Calculated properties

cubic K3TeH in Pm-3m, No. 221
functional: r²SCAN
volume per atom: 30.4 Å^3/atom

hexagonal Ni3Ge in P63/mmc, No. 194, -2.4% uniaxial strain along [1-100]
functional: GGA-PBEsol
volume per atom: 10.9 Å^3/atom

Y4CS2 in Cmmm
functional: GGA-PBEsol
volume per atom: 21.9 Å^3/atom

eta-Ti3N2 in R-3m
functional: GGA-PBEsol
volume per atom: 10.9 Å^3/atom

rhombohedral SiCl3 in R-3, No. 148, at 4 GPa
functional: r²SCAN+D3(BJ)
volume per atom: 23.0 Å^3/atom

trigonal CuI in P-3m1, No. 164
functional: vdW-DF3-opt1
volume per atom: 25.4 Å^3/atom
observed: CuI (F-43m): volume 27.74 Å³/atom (diffraction)

ScPd2Ag in P4/mmm
functional: HSE06
volume per atom: 16.4 Å^3/atom

rhombohedral BaPdCuGa in R3m, No. 160, +3% biaxial strain in the (0001) plane
functional: GGA-PBEsol
volume per atom: 23.6 Å^3/atom

orthorhombic Nb5Ag in Cmmm, No. 65
functional: vdW-DF
volume per atom: 18.7 Å^3/atom

LaPdSi in P-6m2, +2.4% uniaxial strain along [1-100]
functional: r²SCAN-L
volume per atom: 22.6 Å^3/atom

HgTeSe2 in C2/m
functional: rVV10
volume per atom: 28.8 Å^3/atom

monoclinic Rb2Ra2SO2 in C2/m, No. 12
functional: LDA
volume per atom: 30.0 Å^3/atom

tetragonal HfFeGa5 in P4/mmm, No. 123
functional: GGA-PBEsol
volume per atom: 15.5 Å^3/atom

Ti3RuAl3Sn2 in P-62m
functional: rev-vdW-DF2
volume per atom: 17.8 Å^3/atom

monoclinic Al2Se5 in C2/m, No. 12, -1% uniaxial strain along [010]
functional: LDA
volume per atom: 23.5 Å^3/atom

Ti2Cr in Cmcm, -1% biaxial strain in the (001) plane
functional: r²SCAN
volume per atom: 14.9 Å^3/atom

tetragonal WO3 in P4/ncc, No. 130
functional: PET-OMAD-S (machine-learned potential)
volume per atom: 13.7 Å^3/atom
observed: volume 13.74 Å³/atom (diffraction)

rhombohedral SrCaPt3Zn in R3m, No. 160, at 20 GPa
functional: PET-OMAD-S (machine-learned potential)
volume per atom: 16.4 Å^3/atom

GeSi4C5 in I-4m2
functional: GFN1-xTB (tight binding)
volume per atom: 11.5 Å^3/atom

gamma-Ni2SiO4
functional: r²SCAN+rVV10
volume per atom: 9.2 Å^3/atom
observed: volume 9.30 Å³/atom (293 K, diffraction)

β-cristobalite SiO2 in I-42d, No. 122, +4.5% biaxial strain in the (110) plane
functional: r²SCAN
volume per atom: 16.2 Å^3/atom
observed: unstrained SiO2 (P3221): volume 12.58 Å³/atom (298 K, diffraction)

Hf2TiRuN4 in P2/m
functional: r²SCAN
volume per atom: 10.7 Å^3/atom

cubic IrRu7 in Fm-3m, No. 225
functional: GGA-PBEsol
volume per atom: 13.4 Å^3/atom

tetragonal Cu2La2Sb2N in I4/mmm, No. 139
functional: LDA
volume per atom: 21.3 Å^3/atom

monoclinic ordered K0.4Na0.6H in C2/m, No. 12
functional: BEEF-vdW
volume per atom: 18.0 Å^3/atom

rhombohedral ordered Sc0.5In0.5N in R-3m, No. 166
functional: LDA
volume per atom: 11.6 Å^3/atom

orthorhombic VPd2Zn in Fmmm, No. 69
functional: r²SCAN
volume per atom: 14.3 Å^3/atom

Au2Ag5 in C2/m
functional: r²SCAN+rVV10
volume per atom: 17.0 Å^3/atom

rock-salt MgSe
functional: HSE06
volume per atom: 20.4 Å^3/atom

tetragonal SrIrFeB2 in I-4m2, No. 119
functional: r²SCAN
volume per atom: 15.4 Å^3/atom

trigonal ordered Ga0.5Al0.5As0.25Sb0.75 in P3m1, No. 156, +2% biaxial strain in the (11-20) plane
functional: GGA-PBEsol
volume per atom: 28.2 Å^3/atom

cubic VMnSi2 in F-43m, No. 216
functional: MACE-MPA-0 (machine-learned potential)
volume per atom: 11.7 Å^3/atom